Calculated properties

AgBaSF (#129)
functional: HSE06 hybrid DFT
calculated energy gap: 2.5 eV

Sn4TeSe3 (Pm)
functional: HSE06 hybrid DFT
calculated energy gap: 0.9 eV

orthorhombic antimony selenide (#62)
functional: HSE06 hybrid DFT
calculated energy gap: 1.4 eV
observed: band gap = 1.29 eV (orthorhombic, (Sb4Se6)n ribbons along c, single crystal, 300 K, optical absorption)

Cu4Bi2O5 (#52)
functional: HSE06 hybrid DFT
calculated energy gap: 2.2 eV

Ba4NaB3N6 (#229)
functional: r2SCAN meta-GGA
calculated energy gap: 2.6 eV

GaSr3Na3As4 (#186)
functional: r2SCAN meta-GGA
calculated energy gap: 0.8 eV

CsTe4 (#57)
functional: HSE06 hybrid DFT
calculated energy gap: 1.0 eV

yttrium(III) selenide (#70)
functional: HSE06 hybrid DFT
calculated energy gap: 2.1 eV

Mg2Cd2Te3Se (Cmm2)
functional: HSE06 hybrid DFT
calculated energy gap: 2.2 eV

In2MgSe2S2 (#166)
functional: DD-RSH-CAM with spin-orbit coupling
calculated energy gap: 2.6 eV

ordered Hf0.75Zr0.25C (#221)
functional: r2SCAN meta-GGA
calculated energy gap: 0.0 eV

InCdPS (#160)
functional: HSE06 hybrid DFT
calculated energy gap: 1.5 eV